Formula, Space group, System, Functional, Remark, Result, experimental value
Mg2PCl, R3m, -1.2% biaxial strain in the (0001) plane, PBE, -, lattice parameter along the a axis 4.200 Å; c lattice constant 20.21 Å; theoretical density 1.856 g cm⁻³; mean nearest-neighbor separation 2.463 Å; min. P–1NN distance 2.381 Å; distance from P to its farthest first-shell neighbor 2.444 Å, -
W2GeSiO8, C2/m, -, PET-MAD-S 1.6 (machine-learned potential), -, K0 282 GPa, -
monoclinic YNbO4, P2/c, "+2% biaxial strain in the (010) plane, other dimensions held", RPBE, -, E_strained − E_unstrained 11.26 meV atom⁻¹; average of the two in-plane principal stresses (tension taken as positive) 6.703 GPa, -
hexagonal InBC, P-6m2, -, r²SCAN, -, average DOS within approximately ±0.2 eV of the Fermi level 0.226 states/eV per atom; average band velocity magnitude at EF 7.675 10⁵ m/s, -
CoPt6Si, P4/mmm, -, SevenNet-0 (machine-learned potential), -, E_form -0.22 eV atom⁻¹, -
tetragonal HfSnSiGeO8, I-4m2, -, HSE06@PBE, -, "calculated direct gap Eg,dir 4.778 eV", -
La2ScAlO6, I4/m, +1% biaxial strain in the (001) plane, PBEsol, -, hole effective mass (harmonic mean over directions) 0.978 mₑ; E_strained − E_unstrained 2.119 meV atom⁻¹; average of the two in-plane principal stresses (tension taken as positive) 3.084 GPa, -
alpha-NaFeO2-type KBiS2, -, -, r²SCAN, -, lowest Γ-point phonon frequency excluding acoustic modes (imaginary reported as negative) 61.10 cm⁻¹, -
trigonal CuZn5O6, P3m1, -, SevenNet-l3i5 (machine-learned potential), -, lowest Γ-point phonon frequency excluding acoustic modes (imaginary reported as negative) 39.63 cm⁻¹, -
tetragonal Tl2ClBr, P4/mmm, -, LDA, -, atomic volume 31.6 A^3/atom, -
tetragonal Fe2Co3Ni2, I4mm, +3.6% uniaxial strain along [110], PBE, -, lattice parameter along the a axis 2.496 Å; c lattice constant 25.27 Å; theoretical density 8.578 g cm⁻³; mean nearest-neighbor separation 2.455 Å; min. Co–1NN distance 2.422 Å; distance from Co to its farthest first-shell neighbor 2.607 Å, -
GaVCSi, P3m1, -, LDA, doubtful: it includes the strain energy of another functional's geometry, E_form 0.63 eV atom⁻¹, -
WMo, Cmmm, +0.8% uniaxial strain along [001], PBE, -, distance from Mo to its farthest first-shell neighbor 2.759 Å; avg. transverse strain εT -0.245 %, -
Ti2TaWCo8, R3m, +2% biaxial strain in the (0001) plane, PBE, -, out-of-plane strain ε⊥ for the (0001) orientation -1.325 %, -
beta-SrCN2, -, -, optB88-vdW, -, "calculated direct gap Eg,dir 4.024 eV", -
Nb3Se4, P63/m, on the lattice of Nb3Te4, r²SCAN, -, average DOS within approximately ±0.4 eV of the Fermi level 0.614 states/eV per atom; GH 16.31 GPa; VRH-averaged elastic modulus E 33.97 GPa; elastic stiffness c11 17.01 GPa; elastic stiffness c12 1.02 GPa; elastic stiffness c13 6.27 GPa, -
Ta2MoGeSi5, Cm, -, PBEsol, -, average DOS within approximately ±0.2 eV of the Fermi level 0.237 states/eV per atom, -
trigonal AlLuO3, P3m1, -, MACE-MPA-0 (machine-learned potential), -, atomic volume 12.4 A^3/atom, -
tetragonal NbRu, P4/mmm, -, PBEsol, -, lattice parameter along the a axis 3.030 Å; c lattice constant 3.366 Å; theoretical density 10.43 g cm⁻³; mean nearest-neighbor separation 2.724 Å; min. Ru–1NN distance 2.724 Å; distance from Ru to its farthest first-shell neighbor 3.366 Å, "a = 3, c = 3.38 Å (diffraction)"
orthorhombic PtCoSi2, Pmn21, -, PBEsol, -, atomic volume 13.3 A^3/atom, -
trigonal GeSi3, P3m1, +3% biaxial strain in the (0001) plane, CHGNet 0.3.0 (machine-learned potential), without LO-TO splitting, top zone-centre optical mode 366 cm⁻¹, "Si0.75Ge0.25 (diamond-type random alloy, Fd-3m): highest zone-centre phonon = 502 cm⁻¹ (film, 300 K, Raman scattering)"
orthorhombic Cd3CTe, Pmmm, at 2 GPa, PBE, -, atomic volume 22.8 A^3/atom, -
hexagonal TiB2, -, at 4 GPa, PBE, -, atomic volume 8.4 A^3/atom, TiB2 (P6/mmm) at ambient pressure: volume = 8.59 Å³/atom (diffraction)
cubic Mg4SnSiO8, F-43m, -, r²SCAN, doubtful, hole effective mass (harmonic mean over directions) 3.482 mₑ, -
NaFeO2, C2/m, +2% uniaxial strain along [001], LDA, -, magnetic moment per atom 0.00 Bohr magnetons per atom, "unstrained NaFeO2 (R-3m): saturation moment per atom = 1.25 μB (in a saturating field, pulsed-field magnetization to 25 T)"
rhombohedral Sc2AlRuO6, R3, -, SevenNet-0 (machine-learned potential), -, elastic stiffness c44 71.68 GPa; polycrystalline Poisson's ratio ν (Hill average) 0.352; longitudinal acoustic velocity (polycrystalline average) 7.454 km s⁻¹; S-wave velocity of the polycrystalline material 3.562 km s⁻¹; θD from elastic constants 540.2 K, -
trigonal WMo3S4Se4, P3m1, -1% biaxial strain in the (0001) plane, r2SCAN+rVV10, doubtful, average electron effective mass 0.62 mₑ, -
VMo3C2, Pc, "+2% biaxial strain in the (001) plane, other dimensions held", LDA, -, average DOS within approximately ±0.4 eV of the Fermi level 0.605 states/eV per atom, -
In3Na5O4, I4/mmm, -, PBE, -, average DOS within approximately ±0.4 eV of the Fermi level 0.362 states/eV per atom, -
Zr6FeTe2, P-62m, +3% uniaxial strain along [1-100], PBEsol, -, calculated VBM–CBM gap 0.00 eV, -
merenskyite (PdTe2), -, +2.4% biaxial strain in the (0001) plane, PBEsol, -, lowest Γ-point phonon frequency excluding acoustic modes (imaginary reported as negative) 71.31 cm⁻¹, -
hexagonal TaP, P-6m2, -, PBEsol, -, E_form -1.01 eV atom⁻¹, -